GFN1-xTB (tight binding) run on Ge2SiC [P3m1], +3% biaxial strain in the (0001) plane finished: calculated band gap = 0.00 eV
PBEsol run on tetragonal Pb2HfTiO6 [P4/mmm], pressure: 6 GPa finished: unit-cell parameter a = 3.994 Å, c lattice constant = 7.906 Å, volumetric mass density = 9.702 g/cm^3, ⟨dNN⟩ = 2.117 Å, shortest Pb nearest-neighbour distance = 2.748 Å, distance from Pb to its farthest first-shell neighbor = 2.872 Å
PBEsol run on tetragonal Zr2Ga [I4/mcm] (remark: without LO-TO splitting) finished: highest Γ-point phonon frequency = 236 cm-1
PBE run on monoclinic InGa4AlP6 [Cm] (remark: doubtful: it includes the strain energy of another functional's geometry) finished: enthalpy of formation = -0.39 eV per atom
PET-MAD-S 1.6+D3(BJ) (machine-learned potential) run on BaSnO3 [Imma], -1.6% uniaxial strain along [001] (remark: doubtful) finished: E_strained − E_unstrained = 3.012 meV/atom, σ (uniaxial, tension positive) = -4.307 GPa
WC run on NiAs-type chromium antimonide [P6_3/mmc], uniaxial strain ε = +1% along [11-20] finished: calculated band gap = 0.00 eV; vs experiment: unstrained CrSb (P63/mmc): band gap = 0 eV (metallic, no gap)
HSE06@PBE run on InSi2TaO8 [I-4m2], on the lattice of BiSi2TaO8 finished: calculated Eg (direct) = 5.164 eV
MACE-MPA-0 (machine-learned potential) run on rhombohedral Mg2AsCl [R3m] (remark: doubtful: it relaxed to a cell whose proportions differ from the given one's by over 8%) finished: elastic modulus C44 = 9.46 GPa, Poisson's ratio (Voigt–Reuss–Hill average) = 0.335, longitudinal sound speed in the polycrystalline material = 4.523 km/s, aggregate shear-wave velocity VS = 2.254 km/s, θD^el = 249.2 K
LDA run on tetragonal bismuth manganite [P4mm], pressure: 6 GPa finished: volume per atom = 11.2 Å3/atom
Stillinger-Weber (force field) run on trigonal Cd5HgS3Te3 [P3m1] finished: lowest q = 0 optical phonon frequency ν_opt (minus sign if imaginary) = 28.36 cm-1
HSE06 run on hexagonal potassium antimonide [P6_3/mmc], pressure: 1.5 GPa finished: calculated Eg (direct) = 1.161 eV; vs experiment: K3Sb (hexagonal, Na3As type, P63/mmc): band gap = 1.1 eV (n-type)
r2SCAN run on PdTe2 [P-3m1], at 2 GPa (remark: without LO-TO splitting) finished: highest Γ-point phonon frequency = 183 cm-1
r2SCAN run on MnFeNi6 [P4/mmm] (remark: doubtful: it includes the strain energy of another functional's geometry) finished: enthalpy of formation = -0.18 eV per atom
PBEsol run on tetragonal zirconium dioxide, +1.5% (110) biaxial strain finished: calculated band gap = 3.94 eV; vs experiment: unstrained ZrO2 (tetragonal, P42/nmc): band gap = 5.8 eV
MACE-MPA-0 (machine-learned potential) run on cubic CaLaTi2O6 [Fm-3m] finished: enthalpy of formation = -3.31 eV per atom
PBEsol run on rhombohedral ZrSi2N4 [R3m], +1.2% (0001) biaxial strain finished: E_strained − E_unstrained = 3.585 meV/atom